Simulation summary

| formula | space group | case | theory | remark | result | observed |
|---|---|---|---|---|---|---|
| argyrodite-type Ag7AsS6 | - | at the r2SCAN geometry | DD-r2SCANH with spin-orbit coupling | - | calculated energy band gap 1.54 eV | - |
| CuNb3O8 | #14 | at the r2SCAN geometry | CAM-B3LYP | - | calculated energy band gap 4.63 eV | band gap = 1.3 eV (300 K) |
| SrCd2Sb2 | #164 | at the r2SCAN+rVV10 geometry | HSE06 | - | calculated lowest direct bandgap 0.68 eV | - |
| zircon lutetium vanadate | - | - | r2SCANh | - | calculated lowest direct bandgap 4.25 eV | band gap = 3.8 eV (single crystal) |
| Ag2GeS3 | #36 | - | PBE | - | lattice parameter a 11.970 Å; b lattice parameter 7.046 Å; length of lattice vector c 6.542 Å | a = 11.791, b = 7.079, c = 6.344 Å (diffraction, on the paper's own axes) |
| spinel LiTi2O4 | #227 | - | PBEsol | - | lattice parameter a 8.350 Å | a = 8.391 Å (diffraction) |
| chalcopyrite cadmium tin diphosphide | #122 | at the r2SCAN+rVV10 geometry | G0W0@PBE | - | calculated energy band gap 0.93 eV | band gap = 1.23 eV (77 K, direct, A transition, photoluminescence) |
| BaV6O11 | #194 | - | r2SCAN | - | m_spin(V) 1.37 μ_B | - |
| chromous fluoride | #14 | - | revPBE+D3 | D3 may have made this false | lattice parameter a 3.678 Å; b lattice parameter 4.644 Å; length of lattice vector c 5.528 Å; lattice angle β 121.80 deg | a = 3.513, b = 4.713, c = 5.565 Å (293 K, powder XRD, on the paper's own axes) |
| rock-salt ytterbium(II) telluride | - | - | PBE | - | B0 38 GPa | bulk modulus = 46 GPa (298 K) |
| 2H-molybdenum(IV) selenide | - | - | OFR2 | - | C33 28.1 GPa; C44 11.0 GPa; C66 66.8 GPa | C33 = 54.9 GPa (femtosecond pump-probe), C44 = 17.75 GPa (Raman spectroscopy), C66 = 71 GPa (single crystal, micro-Brillouin light scattering) |
| cadmium(II) telluride | - | - | PBE | - | B0 35 GPa | bulk modulus = 42.4 GPa (cubic, 298 K) |